Computed values

When unstrained Ca2ZnN2 (I4/mmm) is measured, the volume is 16.26 Å³/atom (diffraction). We ran DFT (PBE) on Ca2ZnN2 in I4/mmm (+1.2% uniaxial strain along [110]) and found that its average volume per atom is 16.4 Å3/atom.